Calculated properties

Cs<sub>3</sub>TaO<sub>8</sub> (space group I-42m)
functional: PET-OMAD-S (machine-learned potential)
Hill shear modulus: 11.05 GPa
Young's modulus (Voigt–Reuss–Hill average): 29.54 GPa
elastic constant C<sub>11</sub>: 64.57 GPa
elastic constant C<sub>12</sub>: 22.31 GPa
elastic constant C<sub>13</sub>: 16.99 GPa
elastic constant C<sub>33</sub>: 38.70 GPa

RbTlBa2Br6 (space group R3)
functional: GGA-PBEsol
K<sub>0</sub>: 16 GPa

ZrSn<sub>2</sub>S<sub>3</sub>Se<sub>3</sub> (space group P3m1)
functional: HSE06+D3(BJ)
remark: without LO-TO splitting
top zone-centre optical mode: 349 cm⁻¹

ScSbO<sub>4</sub> (space group Cmmm), -0.8% uniaxial deformation along [010]
functional: HSE06+BSE
BSE refractive index at 589 nm: 2.059

BaAu2Zn2 (space group I4/mmm)
functional: PET-OMAD-S (machine-learned potential)
remark: without LO-TO splitting
top zone-centre optical mode: 156 cm⁻¹

InAl<sub>2</sub>P<sub>2</sub>As (space group P3m1), (10-10) biaxial strain, ε = +3%
functional: GFN1-xTB (tight binding)
total energy per atom referenced to zero strain: 14.48 meV per atom
mean biaxial stress (tension positive): 3.298 GPa

TlMgGaCl<sub>6</sub> (space group P312)
functional: PET-OMat-S (machine-learned potential)
formation enthalpy: -1.5 eV/atom

cubic perovskite CsHgF<sub>3</sub>, (111) biaxial strain, ε = -3.6%
functional: HSE06@PBE
calculated bandgap energy: 2.5 eV

Ba2MgWO6 (space group Fm-3m, cubic), keeping the Ba2CdWO6 lattice
functional: r²SCANh
calculated smallest valence-to-conduction band gap at the same k-point: 4.071 eV

NaPd2 (space group Fd-3m)
functional: PET-MAD-S 1.6 (machine-learned potential)
longitudinal wave speed c<sub>L</sub> in a polycrystal: 4.381 km/s
transverse elastic wave velocity in the polycrystal: 2.327 km/s
Debye temperature derived from elastic moduli: 297.2 K

GaAlAs<sub>2</sub> (space group R-3m)
functional: GGA-PBEsol
electron-phonon resistivity at 300 K: 33 uOhm cm

RhAl<sub>3</sub>S<sub>6</sub> (space group R-3), +0.8% uniaxial deformation along [0001]
functional: r²SCAN+SOC
total energy per atom referenced to zero strain: 0.395 meV per atom
uniaxial stress σ (positive in tension): 0.906 GPa

fcc Au, (111) biaxial strain, ε = +3%
functional: r2SCAN meta-GGA
electron-phonon resistivity at 300 K: 3 uOhm cm
measured: unstrained Au (Fm-3m): resistivity = 2.4 μΩ cm (300 K)

VCrPt<sub>4</sub> (space group Pmmm)
functional: GGA-PBEsol
remark: without LO-TO splitting
top zone-centre optical mode: 251 cm⁻¹

delafossite LaCuO<sub>2</sub>, +2% uniaxial deformation along [11-20]
functional: WC
V/N: 18 Å3/atom
measured: unstrained LaCuO2 (R-3m): volume = 18.10 Å³/atom (diffraction)

NaMnSb (space group P4/nmm)
functional: r2SCAN meta-GGA
remark: not the ground state
formation enthalpy: -0.3 eV/atom

In<sub>2</sub>AlGa<sub>3</sub>P<sub>6</sub> (space group P1)
functional: MACE-MPA-0 (machine-learned potential)
formation enthalpy: -0.4 eV/atom

SrCaZn<sub>2</sub>Cl<sub>8</sub> (space group I-4), shear strain of +1.8% between the [001] and [110] directions
functional: TASK
calculated bandgap energy: 6.4 eV

Sc2AuZnSi2 (space group P-6m2)
functional: r2SCAN meta-GGA
elastic constant C<sub>33</sub>: 93.30 GPa
elastic constant C<sub>44</sub>: 62.28 GPa
polycrystalline Poisson's ratio ν (Hill average): 0.276
longitudinal wave speed c<sub>L</sub> in a polycrystal: 5.170 km/s
transverse elastic wave velocity in the polycrystal: 2.875 km/s
Debye temperature derived from elastic moduli: 367.7 K

MgHfZn (space group I4mm)
functional: HSE06 hybrid DFT
formation enthalpy: 0.0 eV/atom

V<sub>6</sub>Mo (space group R-3)
functional: GGA-PBEsol
elastic constant C<sub>33</sub>: 276.9 GPa
elastic constant C<sub>44</sub>: 70.59 GPa
polycrystalline Poisson's ratio ν (Hill average): 0.386
longitudinal wave speed c<sub>L</sub> in a polycrystal: 6.233 km/s
transverse elastic wave velocity in the polycrystal: 2.690 km/s
Debye temperature derived from elastic moduli: 382.2 K

L12 FePd<sub>3</sub>, external pressure of 5 GPa
functional: MEAM (force field)
V/N: 14 Å3/atom

Y<sub>3</sub>Sc<sub>2</sub>In<sub>2</sub>N<sub>7</sub> (space group I4/mmm)
functional: HSE12s
remark: doubtful
directional harmonic mean hole mass ⟨1/m<sub>h</sub>*⟩⁻¹: 0.399 mₑ

Ta<sub>2</sub>Al (space group I4/mmm)
functional: GGA-PBEsol
formation enthalpy: -0.1 eV/atom
measured: Ta2Al (P42/mnm): formation enthalpy = -34.2 kJ/mol (298 K, Knudsen effusion mass spectrometry)

MgLiCuSnS<sub>4</sub> (space group I-4), (001) biaxial strain, ε = +3%
functional: r2SCAN meta-GGA
total energy per atom referenced to zero strain: 7.096 meV per atom
mean biaxial stress (tension positive): 1.733 GPa

BaCa<sub>2</sub>P<sub>2</sub> (space group P-3m1)
functional: revM11
calculated bandgap energy: 6.7 eV

PdPtZn<sub>10</sub> (space group C2/m)
functional: PET-OMAD-S (machine-learned potential)
V/N: 14 Å3/atom

KLuSe<sub>2</sub> (space group P-3m1), (10-10) biaxial strain, ε = -1%
functional: PET-MAD-S 1.6 (machine-learned potential)
V/N: 28 Å3/atom

In<sub>3</sub>Ga<sub>4</sub>P<sub>6</sub>As (space group R3m), (0001) biaxial strain, ε = +1.5%
functional: GFN1-xTB (tight binding)
total energy per atom referenced to zero strain: 4.309 meV per atom
mean biaxial stress (tension positive): 1.904 GPa

Y<sub>3</sub>PdAg<sub>2</sub> (space group P-3m1)
functional: GGA-PBEsol
minimum optical phonon frequency ω<sub>min</sub> at the Γ point (imaginary modes negative): 43.77 cm⁻¹

TaMo<sub>2</sub> (space group Cmcm)
functional: GGA-PBEsol
remark: without LO-TO splitting
top zone-centre optical mode: 248 cm⁻¹

CsIBr<sub>2</sub> (space group P6<sub>3</sub>/mmc)
functional: BEEF-vdW
remark: doubtful: it relaxed to a cell whose proportions differ from the given one's by over 8%
elastic constant C<sub>44</sub>: -0.89 GPa